First-principles data

1. MnFeCo2 intermetallic in I-4m2, #119: MEAM (force field) shear modulus (Hill average) 66.00 GPa, Young's modulus (Hill average) 177.7 GPa, elastic constant C11 250.4 GPa, elastic constant C12 173.2 GPa, elastic constant C13 163.4 GPa, elastic constant C33 238.7 GPa
2. Heusler Co2FeSi, lithium-on-cobalt substitution, 1 in every 16 substituted: PBEsol+DMFT largest lasting moment of a d shell in the paramagnet 2.450 μB, largest instantaneous moment of a d shell 2.672 μB
3. Ba2Ag2S2Se (001) in C2/m, #12, slab thickness = 17.8 Å: HLE16 ionization potential 5.49 eV
4. Pd4Ag3 intermetallic, slab cut parallel to the (101) plane, thickness ≈ 8 Å, indexed as {771} in the underlying cubic cell, Zn substituted for the outermost Ag: DFT (PBEsol) density of states within about 0.2 eV of the Fermi level 0.855 states/eV per atom
5. La8Ga2Si in P-1, neutral La vacancy (next to 1 Ga, 3 La and 2 Si), 33-atom cell: HSE03 density of states within about 0.4 eV of the Fermi level 0.884 states/eV per atom
6. V3Cr4 intermetallic in R3m, #160: SevenNet-l3i5 (machine-learned potential) bulk modulus 239 GPa
7. zirconium tantalum tungsten carbide ZrTaW2C4 in P21/m, #11, (010)-oriented surface, slab thickness = 7.8 Å: HSE12s density of states within about 0.2 eV of the Fermi level 0.308 states/eV per atom
8. gamma-TiAl in P4/mmm: r2SCAN+rVV10 density of states within about 0.4 eV of the Fermi level 0.804 states/eV per atom
9. palladium copper antimonide Pd5Cu2Sb in I4/mmm, #139: r2SCAN+SOC density of states within about 0.2 eV of the Fermi level 0.416 states/eV per atom
10. TiSnSSe3 in P3m1, #156, neutral tin vacancy (next to 6 Se), vs. pure elements, 36 atoms/cell: MACE-MPA-0+D3(BJ) (machine-learned potential) defect formation energy 3.73 eV
11. c-Zr3N4 in I-43d, Co substituting for Zr, 1 in 12: PBEsol+SOC (remark: doubtful: the moment doesn't fit the electron count, so bands are partly filled on this k-mesh) net spin moment of the cell 0.620 μB, largest spin moment on one atom 0.422 μB, largest orbital moment on one atom, in size 0.020 μB
12. strontium calcium platinum boride SrCaPt8B2 in P-31m, #162, neutral platinum vacancy (13-fold site), supercell of 36 atoms: HSEsol density of states within about 0.4 eV of the Fermi level 0.327 states/eV per atom
13. In2PAs (010) in Cm, #8, slab thickness = 4.2 Å: HSE12 calculated smallest direct gap 2.626 eV
14. Ti4CuAl in P4/mmm, neutral Cu vacancy, 24-atom cell, from the pure elements: DFT (PBEsol) defect formation energy 1.49 eV
15. LuCuO2 in R-3m: r2SCAN+rVV10 mean electron mass 0.68 electron masses
16. Ca2AgIn intermetallic in Fm-3m, #225, (110)-oriented surface, slab thickness = 5.3 Å: hybrid DFT (HSE06) (remark: doubtful: it includes the strain energy of another functional's geometry) surface energy 0.59 J/m²
17. cadmium mercury telluride CdHgTe2 in P21/c, #14, nanosheet, layer count 2: r2SCAN+D3(BJ) ionization potential 5.54 eV
18. NaAsS2 in C2/c: hybrid DFT (HSE06) volume 22.8 Å³ per atom [expt.: NaAsS2 (P21/c): volume = 23.00 Å³/atom (diffraction)]
19. Ti3Ni3Ge2Si (10-10) in P-62m, #189, slab thickness = 21.3 Å: HSE12s calculated band gap 0.00 eV
20. wurtzite MgS (11-20) in P63mc, #186, slab thickness = 6.0 Å: DFT-LDA ionization potential 6.40 eV
21. manganese silver selenide MnAg3Se4 in I-42m, #121, (100)-oriented surface, slab thickness = 5.8 Å: DFT (r2SCAN) calculated band gap 0.00 eV
22. Mn2Bi3 in R-3c: MACE-MPA-0 (machine-learned potential) elastic constant C44 31.22 GPa, Poisson's ratio (Hill average) 0.313, longitudinal speed of sound in a polycrystal 2.863 km/s, transverse speed of sound in a polycrystal 1.495 km/s, elastic Debye temperature 169.9 K
23. scandium gallium arsenide Sc10Ga3As3 in P-62m, #189: DFT (r2SCAN) lattice constant a 7.933 Å, lattice constant c 5.906 Å
24. MoPt5Cu4 intermetallic in P4/mmm, #123, (101)-oriented surface, slab thickness = 8.2 Å: hybrid DFT (HSE06) density of states within about 0.2 eV of the Fermi level 0.440 states/eV per atom
25. ZrSnS3Se in Pmn21, #31, nanosheet, layer count 2: r2SCAN+D3(BJ) (remark: doubtful) electron affinity 6.17 eV
26. BaCuPS4 in I-4: DFT (r2SCAN) lattice constant a 6.803 Å, lattice constant c 7.947 Å
27. ZrCu9Zn2 intermetallic in C2/m, #12: DFT (r2SCAN) lattice constant a 8.367 Å, lattice constant b 4.831 Å, lattice constant c 8.281 Å
28. marcasite-type RuN2: PBEsol+DMFT largest lasting moment of a d shell in the paramagnet 0.140 μB, largest instantaneous moment of a d shell 1.466 μB, mass enhancement of the quasiparticles 1.195
29. Ba4AgZn3 intermetallic in Pmm2, #25, neutral barium vacancy (next to 7 Zn), supercell of 32 atoms: DFT (r2SCAN) density of states within about 0.4 eV of the Fermi level 0.910 states/eV per atom
30. ScZr2Fe intermetallic, slab cut parallel to the (001) plane, ≈8-Å-thick layer with the outermost Fe substituted by Ru, indices in the ordered crystal's lattice basis: DFT (PBEsol) mean distance to the nearest neighbour 2.487 Å, height between the outermost atoms 7.518 Å, distance from a replaced site to the nearest atom of the rest of the film 2.524 Å
31. cadmium zinc sulfide Cd3ZnS4 in Cc, #9, neutral zinc vacancy, supercell of 32 atoms: HSE12s calculated widest gap near the Fermi level 1.785 eV, calculated gap between filled and empty levels 0.000 eV, net spin moment of the cell 2 μB, largest spin moment on one atom 0.382 μB
32. SrPtGa3 intermetallic in C2/c, #15, lithium-on-gallium substitution (5-fold site), 1 in every 18 substituted: PET-MAD-S 1.6 (machine-learned potential) substitution energy 0.65 eV